{"compound": "orthorhombic CaCuO2", "space_group": "No. 65", "system": "neutral v_Cu (10-fold site), 32-atom supercell, referenced to the pure elements", "method": "PET-OMat-S (machine-learned potential)", "defect formation enthalpy ΔH_f [eV]": -0.39}
{"compound": "orthorhombic In2PdZr", "space_group": "No. 63", "method": "MS1", "density of states within about 0.2 eV of the Fermi energy [states/eV per atom]": 0.556}
{"compound": "orthorhombic B4UW", "space_group": "No. 65", "system": "Sr_U, substituted fraction x = 1/4", "method": "HSE06 hybrid DFT", "density of states within about 0.4 eV of the Fermi energy [states/eV per atom]": 0.205, "spin polarization ratio near the Fermi energy [%]": 6.91, "max. atomic spin moment m_s [μB]": 1.645}
{"compound": "monoclinic Al3Mn2Si2", "space_group": "No. 8", "method": "DFT (PBEsol)", "calculated band gap [eV]": 0.00}
{"compound": "orthorhombic O7V3", "space_group": "No. 59", "system": "neutral Li_i, V-rich case, periodic cell with 40 atoms", "method": "rVV10", "defect formation enthalpy ΔH_f [eV]": -2.77}
{"compound": "(10-10)-oriented hexagonal Cd3S2Te surface", "space_group": "No. 186", "system": "3.7 Å slab", "method": "r2SCAN+rVV10", "EA [eV]": 3.54}
{"compound": "Nb2Mn3Rh", "space_group": "P63/mmc", "system": "neutral Nb-on-Rh antisite, 36-atom cell, from the pure elements", "method": "r2SCAN+rVV10", "defect formation enthalpy ΔH_f [eV]": 1.72}
{"compound": "tetragonal BaCaGe2Rh2", "space_group": "No. 99", "system": "Si_Ge (site 2 of 2), substituted fraction x = 1/8", "method": "DFT (PBEsol)", "density of states within about 0.4 eV of the Fermi energy [states/eV per atom]": 0.533}
{"compound": "Pt2CuAl", "space_group": "P4/mmm", "system": "Si substituting for Al, 1 in 8", "method": "r2SCAN meta-GGA", "lattice parameter a [Å]": 3.962, "c lattice constant [Å]": 3.496, "average bond length at the dopant site (12 nearest neighbors) [Å]": 2.682, "atomic volume change ΔΩ/Ω_0 [%]": -0.205}
{"compound": "hexagonal Ca3In2Mg3", "space_group": "No. 189", "method": "DFT (PBEsol)", "density of states within about 0.2 eV of the Fermi energy [states/eV per atom]": 0.603}
{"compound": "monoclinic Cd3Hg4Te7", "space_group": "No. 8", "system": "Sb_Hg (site 2 of 4), substituted fraction x = 1/8", "method": "DFT (PBEsol)", "remark": "doubtful", "substitutional energy [eV]": 1.56}
{"compound": "MnFe3Co", "space_group": "Cm", "method": "DFT (PBEsol)", "lattice parameter a [Å]": 11.51, "lattice constant b [Å]": 3.947, "c lattice constant [Å]": 2.406, "mass per unit volume [g/cc]": 8.638, "⟨d_NN⟩ [Å]": 2.406, "angle β between the conventional lattice vectors a and c [degrees]": 98.19}
{"compound": "orthorhombic N2OTaY", "space_group": "No. 46", "method": "DFT (PBEsol)", "mean atomic volume [Å³/atom]": 12.2}
{"compound": "cubic CrGaRuV", "space_group": "No. 216", "method": "rev-vdW-DF2", "remark": "doubtful", "density of states within about 0.2 eV of the Fermi energy [states/eV per atom]": 0.761, "avg. Fermi velocity v_F [10⁵ m/s]": 2.124, "spin polarization ratio near the Fermi energy [%]": -81.78, "max. atomic spin moment m_s [μB]": 2.066}
{"compound": "6R-Se2Ta", "method": "r2SCAN+SOC", "density of states within about 0.4 eV of the Fermi energy [states/eV per atom]": 0.526}
{"compound": "(110)-oriented tetragonal CuMn4Ti5 surface", "space_group": "No. 123", "system": "8.4 Å slab", "method": "r2SCAN meta-GGA", "remark": "doubtful", "specific surface energy [J m-2]": 1.90}
{"compound": "rhombohedral GeSe3Ti", "space_group": "No. 148", "system": "free-standing 2D crystal, number of layers: 1", "method": "PBEsol+DMFT", "highest long-lived on-site d-electron moment in the paramagnetic (PM) phase [μB]": 0.451, "highest instantaneous on-site magnetic moment of the d electrons [μB]": 1.548, "ratio of the quasiparticle effective mass to the band mass": 1.503}
{"compound": "tetragonal AsCs2PSr2", "space_group": "No. 99", "system": "neutral P_As, supercell of 24 atoms", "method": "DFT (PBEsol)", "calculated widest DOS gap near the Fermi level E_F [eV]": 1.131, "calculated E_LUMO − E_HOMO [eV]": 1.131}
{"compound": "(11-20)-oriented hexagonal N3Ta2W surface", "space_group": "No. 187", "system": "7.3 Å slab", "method": "HSE06 hybrid DFT", "density of states within about 0.2 eV of the Fermi energy [states/eV per atom]": 0.259}
{"compound": "cubic AuBiSn", "space_group": "No. 216", "method": "r2SCAN+SOC", "remark": "doubtful", "density of states within about 0.2 eV of the Fermi energy [states/eV per atom]": 0.363}
{"compound": "orthorhombic AgBrCl3Cs2Li", "space_group": "No. 25", "method": "M11", "threshold energy for strong absorption (10 per micrometer) [eV]": 9.773, "reflectance at 589 nm [%]": 4.169, "n(589 nm)": 1.513, "imaginary part of the refractive index at 589 nm": 0.000, "n(193 nm)": 1.592, "imaginary part of the refractive index at 193 nm": 0.000}
{"compound": "triclinic GeIn4S10Si", "space_group": "No. 1", "method": "DFT (PBEsol)", "calculated band gap [eV]": 1.65}
{"compound": "trigonal Ag2As2CaSr", "space_group": "No. 164", "method": "r2SCAN meta-GGA", "formation energy from the elements [eV/atom]": -0.90}
{"compound": "orthorhombic As3Ga5Te3", "space_group": "No. 25", "method": "DFT-LDA", "density of states within about 0.4 eV of the Fermi energy [states/eV per atom]": 0.085}
{"compound": "hexagonal CaIn2Pd4Sr", "space_group": "No. 187", "method": "HISS", "density of states within about 0.4 eV of the Fermi energy [states/eV per atom]": 0.386}
{"compound": "(001)-oriented cubic AlSe8V4 surface", "space_group": "No. 216", "system": "5.0 Å slab", "method": "HSE06 hybrid DFT", "remark": "doubtful: the cells may be in different spin or electronic states, so their differences needn't come from the stated change", "calculated band gap [eV]": 1.33}
{"compound": "(11-20)-oriented trigonal C4Hf2SiZr surface", "space_group": "No. 156", "system": "8.7 Å slab", "method": "DFT (PBEsol)", "IP [eV]": 3.61}
{"compound": "(110)-oriented tetragonal CaIr2Zr surface", "space_group": "No. 123", "system": "11.4 Å slab", "method": "r2SCAN+SOC", "density of states within about 0.2 eV of the Fermi energy [states/eV per atom]": 0.772}
{"compound": "Ca2Rh4NiB4", "space_group": "Fmmm", "method": "r2SCAN+SOC", "density of states within about 0.4 eV of the Fermi energy [states/eV per atom]": 0.171}
{"compound": "Sb2SSe2", "space_group": "R3m", "system": "Cl substituting for S, 1 in 7", "method": "PBEsol+D3(BJ)", "calculated widest DOS gap near the Fermi level E_F [eV]": 0.416, "calculated E_LUMO − E_HOMO [eV]": 0.000, "measured": "Sb2SSe2 (alloy, Pnma): band gap = 1.25 eV (nanostructure, optical absorption)"}
{"compound": "rhombohedral AsHgP", "space_group": "No. 160", "method": "HISS+SOC", "remark": "doubtful", "calculated band gap [eV]": 0.39}
{"compound": "tetragonal Ge2LaNiZn", "space_group": "No. 119", "method": "r2SCAN+rVV10", "mean atomic volume [Å³/atom]": 18.0}